Calculated properties

Crystal & Space group & Case & Method & Remark & Result & experiment \\
\hline
Cu$_2$MnSn intermetallic & Cmcm, orthorhombic & (100) biaxial strain, ε = -0.75% & DFT (PBEsol) & - & atomic volume 14.1 A^3/atom & unstrained Cu2MnSn (Fm-3m): volume = 14.72 Å³/atom (diffraction) \\
InI (indium iodide) & Cmcm, orthorhombic & - & r2SCAN meta-GGA & - & melting point 487.8 K & melting point = 637.5 K (CRC Handbook value) \\
LiCaGaAs$_2$ (lithium calcium gallium arsenide) & P3m1, trigonal & (0001) biaxial strain, ε = -3.6% & SevenNet-l3i5+D3(BJ) (machine-learned potential) & without LO-TO splitting & highest optical phonon frequency at Γ 403 cm-1 & - \\
Co$_6$GeSi$_5$ & Pmm2, orthorhombic & - & AM05 & - & net magnetization 0.13 μB per atom & - \\